| crystal | space group | system | observed | method | remark | result |
|---|---|---|---|---|---|---|
| niobium vanadium oxide Nb<sub>3</sub>VO<sub>8</sub> | Cmmm, no. 65 | - | - | SevenNet-0 (machine-learned potential) | not the ground state | Voigt–Reuss–Hill shear modulus 56.42 GPa; polycrystalline Young's modulus (Hill) 153.7 GPa; Poisson's ratio (Hill) 0.362; polycrystalline longitudinal sound velocity 7.068 km/s; aggregate shear-wave velocity V<sub>S</sub> 3.290 km/s; elastic Debye temperature θ<sub>D</sub> 479.8 K |
| MnSc<sub>2</sub>SiN<sub>4</sub> | P-6m2, no. 187 | - | - | SevenNet-l3i5 (machine-learned potential) | doubtful: it relaxed to a cell whose proportions differ from the given one's by over 8% | C11 137.1 GPa; C12 142.3 GPa; C13 128.8 GPa; C33 184.7 GPa; C44 71.80 GPa |
| ruthenium cobalt silicide RuCoSi<sub>4</sub> | R-3m, no. 166 | - | - | PET-OMat-S (machine-learned potential) | - | bulk modulus K 159 GPa |
| AgCs<sub>2</sub>SbI<sub>6</sub> | P4/mmm, no. 123 | - | - | PBE+D3 | - | ΔH<sub>f</sub> -1.20 eV per atom |
| HgMg<sub>3</sub>SeTe<sub>3</sub> | R3m, no. 160 | - | - | PET-OMat-S (machine-learned potential) | - | C44 10.74 GPa |
| LaRbS2 | No. 166 | +1.6% uniaxial strain along [0001] | unstrained LaRbS2 (R-3m): a = 4.296 Å (X-ray diffraction) | PBEsol | - | cell length a 4.251 Å; cell length c 23.00 Å; crystal density 3.994 g cm⁻³; mean nearest-neighbour distance 3.008 Å; distance from rubidium to the closest atom in its first coordination shell 3.372 Å; longest Rb bond length in the first coordination shell 3.372 Å |
| sodium tantalum niobium oxide Na<sub>3</sub>TaNb<sub>2</sub>O<sub>9</sub> | P-3m1, no. 164 | +3% biaxial strain in the (0001) plane | - | SevenNet-l3i5 (machine-learned potential) | - | strain energy 19.04 meV per atom; half-trace of the in-plane stress tensor (compression negative) 7.921 GPa |
| ScWPt2 | Amm2 | - | - | PBEsol | - | average volume per atom 16.2 Å3/atom |
| bismuth aluminum oxide BiAlO<sub>3</sub> | Imma, no. 74 | - | - | r²SCAN | - | average volume per atom 10.8 Å3/atom |
| iron copper selenide Fe<sub>5</sub>CuSe<sub>6</sub> | R-3, no. 148 | - | - | MACE-MPA-0 (machine-learned potential) | - | average volume per atom 16.2 Å3/atom |
| Ru-Rh compound Ru<sub>5</sub>Rh<sub>3</sub> | Im-3m, no. 229 | - | - | SevenNet-l3i5 (machine-learned potential) | - | average volume per atom 14.0 Å3/atom |
| Ni<sub>3</sub>IrSiGe<sub>3</sub> | Pm, no. 6 | - | - | MACE-MPA-0 (machine-learned potential) | - | wavenumber of the lowest-lying optical phonon at the Brillouin zone centre (negative if imaginary) 92.30 1/cm |
| tetragonal FeBiO<sub>3</sub> | - | at 1 GPa | FeBiO3 (perovskite): saturation moment per atom = 0.01 μB (in a saturating field, 5 K, weak ferromagnetism of canted antiferromagnet, epitaxial film, SQUID magnetometry) | r²SCAN | - | total magnetic moment per atom 0.00 μB per atom |
| ZrCrCN | R3m, no. 160 | - | - | r²SCAN | not the ground state | total magnetic moment per atom 0.67 μB per atom |
| WMo3S8 | Pmm2 | +1.8% shear strain between [100] and [010] | - | PBE+D3(BJ) | - | total (electronic + ionic) dielectric constant 12.6 |
| AlBNSb | Cm, no. 8 | -0.75% uniaxial strain along [010] | - | r²SCAN | - | cell length a 16.80 Å; lattice constant b 3.097 Å; cell length c 4.862 Å; crystal density 4.580 g cm⁻³; mean nearest-neighbour distance 1.864 Å; distance from antimony to the closest atom in its first coordination shell 2.230 Å |
| potassium tantalum oxide K<sub>3</sub>TaO<sub>8</sub> | I-42m, no. 121 | -1.6% biaxial strain in the (001) plane | - | PBE0@PBE | - | calculated energy gap 6.31 eV |
| tungsten molybdenum rhenium sulfide W<sub>2</sub>MoReS<sub>8</sub> | Imm2, no. 44 | -3.6% uniaxial strain along [100] | - | LDA | - | D(E) averaged from about 0.4 eV below to about 0.4 eV above E<sub>F</sub> 0.204 states/eV per atom |
| indium aluminum nitride In<sub>2</sub>AlN<sub>3</sub> | P3m1, no. 156 | -2% biaxial strain in the (0001) plane | - | AM05 | doubtful: the gap is so narrow that the bands may be inverted | direction-averaged hole mass m<sub>h</sub> (harmonic mean) 0.188 mₑ |
| cadmium chloride CdCl<sub>2</sub> | P-3m1, no. 164 | - | CdCl2 (R-3m): formation enthalpy = -391.5 kJ/mol (298 K) | PET-OMAD-S+D3(BJ) (machine-learned potential) | - | ΔH<sub>f</sub> -1.17 eV per atom |
| HfTiO4 | Pc | -2.4% biaxial strain in the (001) plane, other dimensions held | - | PET-OMat-S (machine-learned potential) | without LO-TO splitting | maximum zone-center phonon frequency (no LO-TO splitting) 801 1/cm |
| CuPt-ordered AlGaAs<sub>2</sub> | - | - | - | GFN1-xTB (tight binding) | - | average volume per atom 22.8 Å3/atom |
| tetragonal perovskite TaSrNO<sub>2</sub> | - | +4.5% biaxial strain in the (100) plane | - | r²SCAN | - | average volume per atom 13.8 Å3/atom |
| tantalum silicide Ta<sub>2</sub>Si | I4/mcm, no. 140 | +2% biaxial strain in the (100) plane | - | MACE-MPA-0 (machine-learned potential) | without LO-TO splitting | maximum zone-center phonon frequency (no LO-TO splitting) 361 1/cm |